At the WC level, TaFeS4 (P-6m2, No. 187) shows a calculated electronic band gap of 0.00 eV.
According to PBE+D3(BJ), WMo2S5Se (P3m1, No. 156) has a V/N of 17.6 A^3/atom.
At the DFT (PBE) level, SnSi2O6 (C222, No. 21) (same cell size and shape as GeSi2O6) (remark: doubtful) shows a harmonic average of the effective mass of holes over crystal directions of 2.763 m0.
According to DFT (PBE), BaF2 (Fm-3m) (on the lattice of SrF2) (remark: doubtful; without LO-TO splitting) has a maximum zone-center phonon frequency (no LO-TO splitting) of 328 1/cm. As measured, unstrained BaF2 (fluorite, Fm-3m) has a highest zone-centre phonon of 240.9 cm⁻¹ (single crystal, 300 K, Raman spectroscopy).
According to r2SCAN+rVV10, a two-dimensional crystal of ReMoTe4 (remark: doubtful: it includes the strain energy of another functional's geometry) has a formation enthalpy of 0.00 eV per atom.
At the HSE06@PBE level, ordered InGa0.5Al0.5O3 (Cm, No. 8) ([100], [010] shear strain component = +2.25%) shows a calculated electronic band gap of 2.99 eV.
According to r2SCAN+rVV10, CdPbS2 (Cm, No. 8) (pressurized to 1.5 GPa) has a V/N of 22.9 A^3/atom.
At the DFT (PBEsol) level, Rh4TiScLi2 (R-3m, No. 166) (remark: doubtful: it includes the strain energy of another functional's geometry) shows a formation enthalpy of -0.57 eV per atom.
At the r2SCAN meta-GGA level, ordered Sb0.5P0.5AsAl (I-4m2, No. 119) (pressurized to 2 GPa) shows a V/N of 24.4 A^3/atom.
At the DFT (PBEsol) level, AlScY2O6 (R-3, No. 148) (same cell size and shape as La2ScAlO6) shows a ⟨d_NN⟩ of 2.023 angstrom and a ⟨d_NN⟩ (Y site, 3-fold coordination) of 2.246 angstrom.
At the r2SCAN meta-GGA level, CrN (I4/mmm, No. 139) ([110], [001] shear strain component = +0.75%) shows a maximum local spin moment of 2.655 Bohr magnetons, a total energy per atom referenced to zero strain of 0.292 meV/atom and a shear stress σ_s of 0.994 GPa. Measurements on unstrained CrN (orthorhombic antiferromagnetic, Pnma) find an ordered moment of 2.36 μB (for Cr, neutron diffraction).
At the non-SCC DFTB (tight binding) level, SiO2 (P6422) (+3% biaxial strain in the (0001) plane) shows a total energy per atom referenced to zero strain of 10.02 meV/atom and a mean in-plane stress σ_∥ (positive = tensile) of 4.130 GPa.